At the GW (G0W0 from r2SCAN) level, Ba2Y2O5 (C2/m) (start: r²SCAN) shows a calculated band-gap energy of 4.84 eV.
At the r2SCANh level, tetragonal Sr15SnGe16O48 (I4mm) shows a calculated band-gap energy of 1.32 eV.
At the DFT (LDA) level, rock-salt ScS (compare: structure) shows a DFT-LDA atomic volume of 16.56 A^3/atom and a LDA-calculated formation enthalpy ΔHf at 0 K of -2.104 eV atom⁻¹. Measurements on it find a volume of 17.23 Å³/atom (diffraction) and a formation enthalpy of -413 kJ/mol (NaCl type, 298 K).
At the DFT-r2SCAN level, the (112) facet of orthorhombic ScFe2SiC (Cmcm) shows a work function Φ of 4.37 eV.
According to DFT-HSE06, PdP4F12 (I-43m) has a calculated minimum direct band gap of 5.99 eV and a bandgap calculated with spin–orbit coupling (SOC) of 5.98 eV.
According to DFT-r2SCAN, Ca24AuHf3O32 (P4/mmm) has a K0 of 108 GPa.
According to derived from HSE06, and from the study of self-trapping (r2SCAN, with the carrier's self-interaction removed), with any spin-orbit correction, beta-Li2TiO3 has a calculated electron polaron level relative to the valence band maximum, with any spin-orbit correction to Eg of 3.05 eV.
According to r2SCAN+rVV10, without spin-orbit coupling, over all directions, tetragonal Cu2MgSiTe4 (I-42m) has a CBM effective mass of 0.39 m_0.
At the DFT-r2SCAN level, tetragonal Nb-Ni compound NbNi4 (I4/m) shows a D_calc of 9.26 g/cm^3, an energy above the convex hull of competing phases of 54 meV per atom, a cohesive energy per atom of 5.18 eV atom⁻¹ and a N(EF) of 1.13 per eV per atom.
According to DFT-r2SCAN, sigma-phase Ta11Al4 has a volume per atom of 17.3 A^3/atom.
According to DFT-r2SCAN, hexagonal yttrium rhodium boride (YRh3B2) (P6/mmm) has a shear modulus G of 114 GPa and a Young's modulus E of 293 GPa.
According to RPBE, the (0001) surface of Hf2C (P-3m1) (slab: large) has a RPBE adsorption energy of H of -1.304 eV.